DFT results

## GaAl2As2Sb (No. 119), uniaxially strained by +2.25% along [100], zero transverse strain
DFT-PBEsol results
calculated band gap: 0.68 eV

## KY2NbO6 (C2/m)
DFT-HSE06 results
calculated band gap: 5.35 eV

## Sb2Se2Te (R-3m), at 3 GPa
HSE03 results
calculated band gap: 0.30 eV

## YAsO3 (No. 160)
CAM-B3LYP results
calculated band gap: 8.60 eV

## Ag2HgGeTe4 (I-4), +1.5% biaxial strain in the (001) plane
DFT-HSE06 results
calculated band gap: 0.54 eV

## ordered CdAl0.5In1.5O4 (No. 166)
DFT-HSE06 results
calculated band gap: 2.74 eV

## Rb2SCl6 (No. 225)
DFT (LDA) results
calculated band gap: 1.82 eV

## MgZn2Te3 (No. 156)
M06 results
calculated band gap: 2.69 eV

## ZnSnP2 (No. 115), (001) in-plane biaxial strain of +1.6%, no out-of-plane cell relaxation
DFT-HSE06 results
calculated band gap: 1.25 eV
measured: unstrained ZnSnP2 (chalcopyrite, I-42d): band gap = 1.66 eV (at Γ)

## Ru4NiPdAl4 (No. 38), uniaxially strained by -1.5% along [001]
rev-vdW-DF2 results
calculated band gap: 0.00 eV

## half-Heusler CuMgBi (No. 216), at 3 GPa
HISS results
calculated band gap: 0.00 eV

## double perovskite Ba2MgWO6
DFT-r2SCAN results
remark: doubtful: two programs disagree under PBEsol
calculated band gap: 3.28 eV

## hexagonal beta-CuCNS, (10-10) plane strained biaxially by +1%
DFT-HSE06 results
calculated band gap: 3.23 eV
measured: unstrained CuCNS (P63mc): band gap = 3.6 eV

## HfAuCu4 (No. 216), at 4 GPa
DFT-HSE06 results
calculated band gap: 0.00 eV

## Sr2ScNbO6 (Fm-3m)
DD-r2SCANH results
calculated band gap: 5.01 eV

## BaGe2Br6 (C2/m), on the lattice of PbGe2Br6
EV93 results
calculated band gap: 2.79 eV

## NbV2C2 (R-3m)
vdW-DF3-opt1 results
calculated band gap: 0.00 eV

## Cs2K2BeSb2 (No. 166), in the unit cell of Cs2K2BeAs2
RS-DDH results
calculated band gap: 2.17 eV

## ordered AgSn0.5Ge0.5As (No. 1), in the unit cell of Au2SnGeAs2
DFT-PBEsol results
calculated band gap: 0.00 eV

## LaSe2 (No. 71), (010) plane strained biaxially by +2.25%
DFT-HSE06 results
calculated band gap: 1.83 eV
measured: LaSe2 (P21/c): band gap = 1.06 eV (film, optical transmission)

## ordered Al0.5Ga0.5N (No. 160), (0001) in-plane biaxial strain of +1.6%, no out-of-plane cell relaxation
DFT-HSE06 results
calculated band gap: 3.71 eV

## RbGeSbBr6 (No. 149)
DFT-r2SCAN results
calculated band gap: 2.95 eV

## Ga3Sb3Te4Se2 (No. 2)
N12 results
calculated band gap: 0.00 eV

## InTaO4 (No. 65), +1.5% shear deformation between [010] and [100]
r2SCAN+D3(BJ)-ATM results
calculated band gap: 3.07 eV